DFT results

formula  space group  case  method  result  measured
potassium hexachloromolybdate(IV)  Fm-3m  -  MS2  net magnetic moment μ 0.22 μB/atom  -
silicon dioxide  Fddd  +1% (001) biaxial strain, out-of-plane dimension fixed  HSE06@PBE  calculated minimum direct band gap 7.417 eV  unstrained SiO2 (P42/mnm): optical gap = 8.75 eV (single crystal, 290 K, optical absorption threshold)
Mg₂LaTe₃F  P-6m2  -  PET-MAD-S 1.6 (machine-learned potential)  atomic volume 25.5 Å3/atom  -
BiRuO₃  R3c  -  LAK  electronic density of states near the Fermi level (within about 0.2 eV) 0.631 states/eV per atom  -